Simulation summary

compound & space group & system & theory & remark & result & observed \\
\hline
Sc5SiS5 & C2/m & neutral Sc vacancy (site 3 of 3), 44-atom cell & r²SCAN & - & mean outward relaxation of the nearest neighbours around the defect 0.040 Å; maximum displacement of a host atom from its unrelaxed position 0.144 Å & - \\
TlSe-type InGaTe2 & I4/mcm & P substituting for In, 1 in 8 & MS-PBEl & doubtful: the moment doesn't fit the electron count, so bands are partly filled on this k-mesh & total spin magnetic moment of the cell 1.75 μ_B; maximum local spin moment 0.572 μ_B & - \\
ZrRhCuSi₂(100) surface & I4̄m2, tetragonal & slab thickness = 7.5 Å & SG4 & - & D(E) averaged from about 0.2 eV below to about 0.2 eV above EF 0.728 states/eV per atom & - \\
ordered La₄SbSe₂.₅S₀.₅ & Fmmm, orthorhombic & dopants close together & HSE12s & - & D(E) averaged from about 0.4 eV below to about 0.4 eV above EF 0.455 states/eV per atom & - \\
ordered Sn₀.₃₇₅Ge₀.₂₅Si₀.₃₇₅ & P3m1, trigonal & neutral silicon-on-tin antisite defect (Si_{Sn}) (site 2 of 3), 32-atom simulation cell, with respect to the elemental phases & optPBE-vdW & doubtful: it includes the strain energy of another functional's geometry & energy of formation -0.3 eV & - \\
SrMgPt₂Zn & I4̄m2, tetragonal & - & LDA & - & calculated electronic band gap 0.0 eV & - \\
MnFe₃(0001) surface & P6₃/mmc, hexagonal & slab thickness = 5.8 Å & HSE06 & - & net spin moment 3.4 Bohr magnetons per atom & - \\
IrNi2Zn4 & I4/mmm & Mn substituting for Ir, 1 in 4 & r²SCAN & - & lattice parameter along the a axis 5.623 Å; c-axis length 6.119 Å; mean distance between the dopant and its 12 nearest neighbours 2.590 Å; volumetric strain based on volume per atom -0.137 % & - \\
SnZnSSe & R3m, rhombohedral & 2D sheet, 1 layer thick & HSE06@PBE & - & calculated minimum vertical band gap 2.802 eV & - \\
HfTa2AlC2 & P63/mmc & N substituting for C, 1 in 16 & HSE06 & - & D(E) averaged from about 0.4 eV below to about 0.4 eV above EF 0.233 states/eV per atom & - \\
Ti₅Te₄ & I4/m, tetragonal & - & PBEsol & - & D(E) averaged from about 0.4 eV below to about 0.4 eV above EF 0.827 states/eV per atom & - \\
FePt3 & P4/mmm & Ir substituting for Pt (site 2 of 2), 1 in 24 & SevenNet-0 (machine-learned potential) & - & energy of substitution 0.3 eV & - \\
ScAsS₄ & P1̄, triclinic & - & HSE06+D3 & - & ρ 2.930 g/cm³; average nearest-neighbour interatomic distance 2.219 Å; lattice parameter along the a axis 6.391 Å; unit-cell edge length b 6.591 Å; c-axis length 6.824 Å; average distance from As to its 4 nearest neighbors 2.160 Å & - \\
PtAl2 & - & (311) film, about 7 Å thick, with In for the outermost Al & HSE06 & - & calculated electronic band gap 0.0 eV & - \\
Ti₂CoZn(110) surface & P4/mmm, tetragonal & slab thickness = 4.2 Å & HISS & - & electron work function 4.5 eV & - \\
AgCu₉(110) surface & P4/m, tetragonal & slab thickness = 12.2 Å & r²SCAN & doubtful & D(E) averaged from about 0.2 eV below to about 0.2 eV above EF 0.284 states/eV per atom & - \\
niobium(IV) selenide & P6₃/mmc, hexagonal & copper-for-niobium substitution (Cu_{Nb}) (site 2 of 2), 1/12 substitution & mBEEF & doubtful: it includes the strain energy of another functional's geometry & energy of substitution 3.9 eV & - \\
Tl₄InBr₅(100) surface & I4/m, tetragonal & slab thickness = 20.7 Å & r²SCAN+rVV10 & - & CBM depth below vacuum 3.0 eV & - \\
Ga₄Al₂AsSb₅ & C2, monoclinic & - & LDA & doubtful: the gap is so narrow that the bands may be inverted & CBM effective mass 0.02 mₑ & - \\
Ta2VO6 & P42/mnm & Co substituting for V, 1 in 4 & r²SCAN & not the ground state; doubtful & maximum local spin moment 2.622 μ_B & - \\
Co₇Pt₃ & C2/m, monoclinic & - & SevenNet-0 (machine-learned potential) & - & formation energy per atom -0.1 eV/atom & - \\
CaV2Ga4 & I4/mmm & - & r²SCAN+SOC & - & D(E) averaged from about 0.2 eV below to about 0.2 eV above EF 0.583 states/eV per atom & - \\
Nb₂PtSi₂ & P4/mbm, tetragonal & neutral niobium vacancy (V_{Nb}), 30-atom simulation cell, with respect to the elemental phases & rev-vdW-DF2 & doubtful: it includes the strain energy of another functional's geometry & energy of formation 1.3 eV & - \\
Ti₂Rh & I4/mmm, tetragonal & lutetium-for-rhodium substitution (Lu_{Rh}), 1/9 substitution & PET-OMat-S (machine-learned potential) & - & energy of substitution 3.2 eV & - \\
CaH₄SeO₆ & C2/c, monoclinic & neutral oxygen vacancy (V_{O}) (next to 1 Se), periodic cell with 24 atoms & HSE06 & - & calculated widest gap in the density of states around EF 5.579 eV; calculated E_gap (HOMO-LUMO) 5.579 eV & - \\
Al & I4/mmm & (110) surface, 4.0 Å film & optB86b-vdW & - & electron work function 4.5 eV & Al (fcc, Fm-3m): work function = 4.28 eV ((110) face) \\
Zr₃O & P6₃22, hexagonal & rhenium-for-zirconium substitution (Re_{Zr}), 1/18 substitution & LDA & - & D(E) averaged from about 0.4 eV below to about 0.4 eV above EF 0.700 states/eV per atom & - \\
ordered Hg₀.₇₅Zn₀.₂₅S₀.₅Se₀.₅ & Cmm2, orthorhombic & bismuth-for-zinc substitution (Bi_{Zn}), 1/4 substitution & MACE-MPA-0 (machine-learned potential) & - & energy of substitution 1.5 eV & - \\
GaAlSe₃ & Cmc2₁, orthorhombic & - & r²SCAN+D4 & - & CBM effective mass 0.40 mₑ & - \\
dilithium metasilicate & Cmc2₁, orthorhombic & - & r²SCAN+D3(BJ) & doubtful: it includes the strain energy of another functional's geometry & formation energy per atom -2.8 eV/atom & formation enthalpy = -1648.1 kJ/mol (298 K) \\
Au₂HgSiSSe₃ & Cm, monoclinic & - & r²SCAN & - & formation energy per atom -0.2 eV/atom & - \\
Mn₂Fe₅Co(100) surface & I4mm, tetragonal & slab thickness = 5.9 Å & r²SCAN & - & net spin moment 3.0 Bohr magnetons per atom & - \\